W2Hg3ZnO8 [P1, no. 1]; PBEsol; mean electron effective mass 1.12 electron masses
SnCoIn2 [P63/mmc, no. 194]; BLYP; net magnetic moment 0.15 μB per atom
Al2In2AsSb3 [P-4m2, no. 115]; LDA (remark: doubtful: the gap is so narrow that the bands may be inverted); hole mass (harmonic mean over directions) 0.059 m_e
ordered Mo0.25W0.75N [Amm2, no. 38]; r²SCAN; volume 10.2 Å³ per atom
AlB3P2As2 [P3m1, no. 156], -1% biaxial strain in the (0001) plane; r²SCAN; lattice constant a 3.371 Å; lattice constant c 11.69 Å; density 3.913 g/cm³; mean distance to the nearest neighbour 2.054 Å; shortest distance from B to its first shell of neighbours 1.978 Å; longest distance from B to its first shell of neighbours 2.079 Å
In2ZnSc [P4/mmm, no. 123]; rMS-RPBEl; density of states within about 0.2 eV of the Fermi level 0.319 states/eV per atom; mean Fermi velocity 8.264 10⁵ m/s
Zr3Mg [I4/mmm, no. 139]; PBEsol; lowest optical phonon at the zone centre (negative if imaginary) 108.4 cm⁻¹
MnPb [P213]; PBEsol; net magnetic moment 1.54 μB per atom
Mo2B3 [Imm2, no. 44]; HSE06; volume 9.5 Å³ per atom
SnBaSb2O8 [P-3m1, no. 164]; PBEsol; formation energy -1.60 eV per atom
Mg2Rb2H4ClF [I4/mmm, no. 139]; PBEsol+D3(BJ)-ATM; calculated band gap 2.03 eV
Zn4CdS4Se [Imm2, no. 44]; PET-OMat-S (machine-learned potential); formation energy -0.75 eV per atom
Y2SiSe [R-3m, no. 166]; optB88-vdW; calculated band gap 0.00 eV
3R-NbSe2 [R3m, no. 160], -0.5% biaxial strain in the (0001) plane; HSE12s; calculated band gap 0.00 eV [expt.: unstrained NbSe2 (P63/mmc): band gap 0 eV (a metal, no gap)]
Heusler MnCo2Si [Fm-3m]; PET-OMat-S (machine-learned potential) (remark: without LO-TO splitting); highest zone-center phonon frequency 305 cm⁻¹
Pt5Ag3 [Amm2, no. 38], on the lattice of Ag3Au5; r²SCAN (remark: without LO-TO splitting); highest zone-center phonon frequency 155 cm⁻¹
Ga3Y6Mg2Si [I4mm, no. 107]; v2-sregTM; density of states within about 0.4 eV of the Fermi level 0.656 states/eV per atom
Sn2Ge4Se2Te3S [Cm, no. 8]; MACE-MPA-0 (machine-learned potential) (remark: doubtful: the cell and its end members may not have kept one structure); energy of mixing from SnGe2SeTe2 and SnGe2SeS2 in the P3m1 structure 8.187 meV/atom
CdTe, -0.5% uniaxial strain along [111]; PBEsol on HSE06 bands + SOC; electron mobility at 300 K (mean over directions) 1207 cm²/(V s); electron mobility at 300 K (along the stress) 1205 cm²/(V s); electron mobility at 300 K (across the stress, on average) 1209 cm²/(V s); hole mobility at 300 K (mean over directions) 93.46 cm²/(V s); hole mobility at 300 K (along the stress) 113.5 cm²/(V s); hole mobility at 300 K (across the stress, on average) 83.42 cm²/(V s) [expt.: CdTe (F-43m): hole mobility 100 cm²/(V s) (300 K, undoped); unstrained CdTe (F-43m): electron mobility 1050 cm²/(V s) (300 K, low field)]
Ga2InAg3Te6 [C2, no. 5]; r²SCAN; formation energy -0.33 eV per atom
ZnLaSbN [R3m, no. 160]; PBEsol; resistivity times mean free path, ρλ (along c) 157.1 10⁻¹⁶ Ω m²
SnRaNa2Se4 [I-42m, no. 121]; PBEsol; shear modulus (Hill average) 7.90 GPa; Young's modulus (Hill average) 21.63 GPa; elastic constant C11 54.61 GPa; elastic constant C12 19.91 GPa; elastic constant C13 16.02 GPa; elastic constant C33 39.51 GPa
ordered K0.5Na1.5S [P-4m2, no. 115]; HSE06; calculated smallest direct gap 3.410 eV
SnSr2Te3 [Immm, no. 71]; HSE06; calculated band gap 1.54 eV